Computed values

According to PBEsol, TaNbRu$_{2}$ (P4/mmm) (biaxial ε$_{∥}$ = +3%, (100) plane) has an electronic DOS in a window of about ±0.2 eV centered on the Fermi energy of 0.892 states/eV per atom and a direction-averaged in-plane stress σ$_{ip}$ (positive for tension) of 12.69 GPa.

According to PBEsol, C$_{9}$Si$_{7}$ (Pm) has a density ρ of 3.167 g/cm3, an average nearest-neighbor distance ⟨d$_{NN}$⟩ of 1.769 Å, a cell parameter a of 4.948 Å, a cell length b of 2.735 Å, a cell parameter along the c axis of 11.93 Å and a cell angle beta (conventional cell) of 98.25 degrees.

According to PBE, calcium difluoride (Fm$\bar{3}$m) (biaxial ε$_{∥}$ = +1%, (001) plane) has a calculated E$_{g}$^dir of 7.196 eV. When unstrained CaF2 (fluorite, Fm-3m) is measured, the smallest direct gap is 11.7 eV (single crystal, Γ15-Γ1 interband transition, above exciton peak, reflection spectra).

At the PET-OMat-S (machine-learned potential) level, BaCa$_{2}$Ti$_{3}$O$_{9}$ (Cmmm) (biaxial ε$_{∥}$ = +0.5%, (100) plane) shows a ΔE vs. the undeformed cell of 0.634 meV atom⁻¹ and a direction-averaged in-plane stress σ$_{ip}$ (positive for tension) of 1.642 GPa.

According to LDA, 3R-moly disulfide (R3m) has a mean atomic volume of 16.8 A^3/atom. Measurements on it find a volume of 17.73 Å³/atom (diffraction).

According to MACE-MPA-0 (machine-learned potential), CoNiSi$_{4}$ (P4/mmm) has a lowest zone-center optical phonon frequency (negative if imaginary) of 155.9 1/cm.

At the GFN1-xTB (tight binding) level, Ge$_{3}$Si (P$\bar{4}$m2) (+4.5% [100]/[001] shear strain) shows a lowest zone-center optical phonon frequency (negative if imaginary) of 69.99 1/cm.

At the r2SCAN level, RuNi (R$\bar{3}$m) shows an electronic DOS in a window of about ±0.2 eV centered on the Fermi energy of 1.177 states/eV per atom and a mean carrier speed at the Fermi energy of 4.081 10⁵ m/s.

At the GFN1-xTB (tight binding) level, In$_{2}$GaAlN$_{4}$ (P3m1) (biaxial ε$_{∥}$ = +1%, (11$\bar{2}$0) plane) shows a mean atomic volume of 15.1 A^3/atom.

At the PBE level, CdHgV4O8 (F-43m) (remark: not the ground state) shows a magnetic moment per atom of 0.57 μ_B/atom.

At the WC level, LiPdAl$_{2}$ (Fm$\bar{3}$m) shows a lowest zone-center optical phonon frequency (negative if imaginary) of 194.1 1/cm.

At the rev-vdW-DF2 level, WReSe3Te (P3m1) shows a formation energy per atom of -0.17 eV/atom.

At the r2SCAN level, dipotassium hexachlorotungstate (Fm$\bar{3}$m) shows a Poisson's ratio (Voigt–Reuss–Hill average) of 0.295, an aggregate compressional wave velocity V$_{P}$ of 2.928 km s⁻¹, a polycrystalline transverse sound velocity of 1.577 km s⁻¹ and a Debye temperature from elastic wave velocities of 176.7 K.

According to EAM (force field), WMo$_{6}$ (R$\bar{3}$) (-3% biaxial (0001) strain at constant perpendicular cell length) has a ΔE vs. the undeformed cell of 60.64 meV atom⁻¹ and a direction-averaged in-plane stress σ$_{ip}$ (positive for tension) of -22.22 GPa.

At the MACE-MPA-0 (machine-learned potential) level, GeHfO4 (P-6m2) shows a formation energy per atom of -2.60 eV/atom.

At the PBEsol level, rock-salt LiCl (Fm-3m) (-0.8% uniaxial strain along [001]) (remark: without LO-TO splitting) shows a maximum zone-center phonon frequency (no LO-TO splitting) of 228 1/cm. Experiment gives LiCl (Fm-3m) a highest zone-centre phonon of 201 cm⁻¹ (film, far-infrared transmission).